Computed values

When RuNiCu<sub>3</sub> [I4mm, #107] (under biaxial strain of -2.4% in the (110) plane) is calculated with PET-OMat-S (machine-learned potential), the volume is 11.9 Å³/atom.
When Ni2Sn [P63/mmc] is calculated with LDA, the density of states within about 0.2 eV of the Fermi level is 0.571 states/eV per atom, the shear modulus (Hill average) is 43.20 GPa, the Young's modulus (Hill average) is 120.4 GPa, the elastic constant C11 is 275.2 GPa, the elastic constant C12 is 217.9 GPa and the elastic constant C13 is 95.35 GPa.
We ran PBEsol on BAlN<sub>2</sub> [P4/mmm, #123] (remark: doubtful) and found that its density of states within about 0.2 eV of the Fermi level is 0.059 states/eV per atom.
When WMo2SnSe8 [P-6m2] is calculated with PBE+D3(BJ), the density of states within about 0.4 eV of the Fermi level is 0.196 states/eV per atom.
When Fe7CoPtNi5 [P4mm] is calculated with EAM (force field) (remark: without LO-TO splitting), the highest zone-center phonon frequency is 297 cm-1.
When GeSc<sub>2</sub>Se<sub>2</sub>Te<sub>2</sub> [I-4m2, #119] (biaxially strained by +2% in the (001) plane, cell otherwise fixed) is calculated with r2SCAN, the hole mass (harmonic mean over directions) is 0.267 m_e, the energy relative to the unstrained cell is 8.911 meV/atom and the mean in-plane stress, positive in tension is 2.651 GPa.
When Hg3SSeTe [P3m1] is calculated with Stillinger-Weber (force field), the lowest optical phonon at the zone centre (negative if imaginary) is 21.19 cm⁻¹.
We ran HSE06@PBE on InAlN<sub>2</sub> [P-6m2, #187] (at p = 4 GPa) and found that its calculated band gap is 1.84 eV. Measurements on Al0.5In0.5N (alloy, wurtzite, P63mc) find an optical gap of 2.56 eV (film, sputtered on sapphire, degenerate n-type 10^20-10^21 cm-3, Burstein-Moss shifted).
When Hf<sub>3</sub>TiO<sub>8</sub> [P-4m2, #115] is calculated with PBE, the volume is 11.0 Å³/atom.
When Ga<sub>2</sub>AlP<sub>3</sub> [Cm, #8] is calculated with PBEsol, the hole mass (harmonic mean over directions) is 0.303 m_e.
When WVN2 [P4/mmm] is calculated with PBE (remark: doubtful), the volume is 9.6 Å³/atom.
We ran PBE on K<sub>4</sub>CdP<sub>2</sub> [R-3m, #166] and found that its calculated band gap is 0.82 eV.
When Zr2WTiSi4 [Pm] (-2.4% uniaxial strain along [100]) is calculated with LDA, the volume is 15.2 Å³/atom.
We ran LAK on cubic strontium zirconate (remark: without LO-TO splitting) and found that its highest zone-center phonon frequency is 545 cm-1.
We ran PBE0@PBE on Mg<sub>6</sub>S<sub>5</sub>Se [P3m1, #156] (biaxially strained by +2% in the (10-10) plane, cell otherwise fixed) and found that its calculated smallest direct gap is 4.190 eV.
We ran r2SCAN on matlockite-type SrFCl [P4/nmm, #129] and found that its density is 3.967 g/cm³, its mean distance to the nearest neighbour is 2.698 Å, its lattice constant a is 4.127 Å, its lattice constant c is 6.981 Å and its mean distance from the Sr site to its 4 nearest neighbours is 2.494 Å. Measurements on it find a = 4.126, c = 6.958 Å (diffraction).
When indium phosphide is calculated with PBE, the volume is 26.8 Å³/atom. In experiments on it, the volume is 25.27 Å³/atom (diffraction).
When MgZn<sub>3</sub>Te<sub>4</sub> [I-42m, #121] (under uniaxial strain of -0.8% in the [110] direction) is calculated with HSE06@PBE, the calculated band gap is 2.30 eV. In the lab, unstrained MgZn3Te4 (alloy, F-43m) shows a band gap of 2.4 eV (UV-vis-NIR transmittance).
We ran PET-OMAD-S (machine-learned potential) on 4H-silicon carbide (under uniaxial strain of +2% in the [0001] direction) and found that its energy relative to the unstrained cell is 6.510 meV/atom and its uniaxial stress, positive in tension is 9.881 GPa.
When Ru6GeAs [R-3m] is calculated with LDA, the volume is 13.6 Å³/atom.
When Pb<sub>3</sub>Si<sub>3</sub>C<sub>4</sub>Ge<sub>2</sub> [P3m1, #156] (under uniaxial strain of -3% in the [1-100] direction, other dimensions fixed) is calculated with LDA, the density of states within about 0.4 eV of the Fermi level is 0.191 states/eV per atom.
We ran r2SCAN on GeSi<sub>3</sub> [Imm2, #44] (under biaxial strain of +1.5% in the (010) plane) (remark: without LO-TO splitting) and found that its highest zone-center phonon frequency is 492 cm-1. In experiments on Si0.75Ge0.25 (diamond-type random alloy, Fd-3m), the highest zone-centre phonon is 502 cm⁻¹ (film, 300 K, Raman scattering).
When yttrium tantalate [P-4m2, #115] is calculated with PET-OMat-S (machine-learned potential), the volume is 11.7 Å³/atom. As measured, YTaO4 (P2/c) has a volume of 12.21 Å³/atom (diffraction).
When SnHfO<sub>4</sub> [Cmmm, #65] is calculated with LDA, the calculated smallest direct gap is 2.268 eV.
When ScGaAlInO6 [R3] is calculated with r2SCAN, the calculated smallest direct gap is 3.612 eV.
When a sheet of GaSe is calculated with PBEsol, the ionization energy is 5.87 eV.
We ran PBE on PtNi<sub>2</sub> [I4/mmm, #139] and found that its density of states within about 0.2 eV of the Fermi level is 1.527 states/eV per atom, its mean Fermi velocity is 2.923 10⁵ m/s, its spin polarisation near the Fermi level is -67.08 % and its largest spin moment on one atom is 0.719 μB.
When GaP [R-3m] is calculated with rev-vdW-DF2, the calculated band gap is 0.76 eV. Experimentally, GaP (phase not stated) has a band gap of 2.24 eV (indirect, fundamental absorption edge).
When NaGaSeTe [P4/mmm, #123] (in the unit cell of CuGaSeTe) is calculated with optB86b-vdW, the density of states within about 0.2 eV of the Fermi level is 0.543 states/eV per atom and the mean Fermi velocity is 3.865 10⁵ m/s.
We ran r2SCAN+D3(BJ) on CdSn2ZnO4 [Imm2] (at 3 GPa) (remark: doubtful) and found that its hole mass (harmonic mean over directions) is 0.451 m_e.
We ran LDA on Nb<sub>4</sub>CN<sub>3</sub> [Pmm2, #25] and found that its density of states within about 0.2 eV of the Fermi level is 0.392 states/eV per atom.
We ran r2SCAN on Cd4ZnSe5 [I-4m2] (-0.8% uniaxial strain along [001]) and found that its mean electron effective mass is 0.10 m_e.